DFT results

Cs3CrSe3 (P6_3/mcm) | PBE | net moment 0.00 μB per atom
ReTeS (F-43m) | r²SCAN+rVV10 | volume 21.3 Å³ per atom [measured: volume 21.11 Å³/atom (296 K, diffraction)]